Calculated properties

With LDA, we obtain for WMo2VO8 (P2/m, No. 10) (remark: doubtful: it includes the strain energy of another functional's geometry) a formation energy of -2.5 eV per atom.
Calculations on RuCoAl (Cmcm) with LDA (remark: doubtful: it includes the strain energy of another functional's geometry) yield a formation energy of -0.2 eV per atom.
Calculations on CoPt2 (I4/mmm, No. 139) (+2% biaxial strain in the (001) plane) with PBEsol yield a density of states within about 0.2 eV of the Fermi level of 0.980 states/eV per atom, a mean Fermi velocity of 4.059 10⁵ m/s, a spin polarisation near the Fermi level of -49.81 %, a largest spin moment on one atom of 1.958 μB and a mean in-plane stress, positive in tension of 6.798 GPa.
With HSE06, we obtain for Fe6Ga2N (P4/mmm, No. 123) (+2.4% biaxial strain in the (001) plane, other dimensions held) a largest spin moment on one atom of 2.898 μB.
With LDA+U, we obtain for CuNCO (Cm, No. 8) a calculated smallest direct gap of 3.334 eV.
With PBEsol, we obtain for In3AlO (Pm-3m, No. 221) (on the lattice of Sc3AlO) a density of states within about 0.2 eV of the Fermi level of 0.398 states/eV per atom, an elastic constant C11 of 234.7 GPa, an elastic constant C12 of 141.0 GPa and an elastic constant C44 of -11.25 GPa.
With r²SCAN, we obtain for Ta4Mo3 (C2/m) (+1% biaxial strain in the (001) plane) a volume of 17 Å³ per atom.
With PBEsol, we obtain for FeAlO4 (P21/c) (remark: not the ground state) a density of states within about 0.4 eV of the Fermi level of 0.350 states/eV per atom, a spin polarisation near the Fermi level of -24.35 % and a largest spin moment on one atom of 2.050 μB.
With optB88-vdW, we obtain for CB4Cl6O (R3m) (at 1.5 GPa) (remark: doubtful) a hole mass (harmonic mean over directions) of 6.119 m_e.
Calculations on Ga2Al2PAs3 (P3m1) (+2% uniaxial strain along [0001]) with PBEsol (remark: doubtful) yield a mean electron effective mass of 0.08 electron masses.
Calculations on NaIn2TiCl6 (R-3) with r²SCAN yield a formation energy of -1.6 eV per atom.
Measurements on CoFe (Pm-3m) find a volume of 11.66 Å³/atom (diffraction). Calculations on CoFe (Pmma, No. 51) with PET-OMat-S (machine-learned potential) (remark: not the ground state) yield a volume of 10 Å³ per atom.
Calculations on SrCoPdO6 (P-31m, No. 162) with WC (remark: doubtful: a missing or small moment may come from starting with too little spin, or none) yield a net magnetic moment of 0.2 μB per atom.
With r²SCAN, we obtain for WMoPd4 (P4/mmm, No. 123) a volume of 15 Å³ per atom.
With TM, we obtain for NbCo2Ir (Fm-3m, No. 225) a volume of 13 Å³ per atom.
In experiments on unstrained TiO2 (anatase, I41/amd), the band gap is 3.2 eV (bulk). With DD-r²SCANH, we obtain for ramsdellite-type titanium dioxide (+1.5% uniaxial strain along [010]) a calculated band gap of 4.4 eV.